Simulation summary

crystal, symmetry, system, theory, calculated smallest direct gap [eV], experimental value
ordered In0.5Al0.5P0.5Sb0.5, Pmm2, cell parameters taken from InGaPSb, PBEsol, 0.258, -
Ba2TiSnO6, P4/mmm, (001)-plane biaxial strain: +1%, LDA, 1.732, -
GeSi2N4, P21/m, -, HSE06@PBE, 5.428, -
AgH4GaO4, P2/m, -, PBE+D3(BJ), 1.072, -
Mg4TiN4, P-43m, on the lattice of Mg4ZrN4, revPBE, 2.532, -
MoWS4, P-6m2, at 1 GPa, PBE, 1.577, "MoWS4 (alloy, P63/mmc) at ambient pressure: smallest direct gap = 1.85 eV (photoluminescence)"
ordered Cd0.25Zn0.75Te, P3m1, -, PBE0, 2.341, -
CuPt-ordered GaP0.5As0.5, -, -, HSE06, 1.905, "GaP0.5As0.5 (alloy, F-43m): smallest direct gap = 2.04 eV (polycrystal, 1e+17 carriers per cm³, 300 K, electroreflectance)"
ordered KAgSe0.5Te0.5, P4mm, -, HSE06@PBE, 1.441, -
21R-SiC, -, -, r2SCAN, 3.389, "SiC (3C, F-43m): smallest direct gap = 6.0 eV (298 K)"
ordered Sn0.5Si0.5O2, Cmmm, (001)-plane biaxial strain: -1.5%, TPSS, 2.196, -
B12PbSn, P4/mmm, -, HSE06@PBE, 1.351, -
Sn2Ge2SSe3, Pm, +5.4% shear strain between [010] and [001], LDA, 0.844, -
KAgBr2, P-3m1, -, PBEsol, 2.222, -
CdHfO3, C2/m, -, mBJ, 4.473, -
rock-salt LiCl, Fm-3m, +1% biaxial strain in the (001) plane, LDA, 6.119, "unstrained LiCl (NaCl structure, Fm-3m): band gap = 9.4 eV"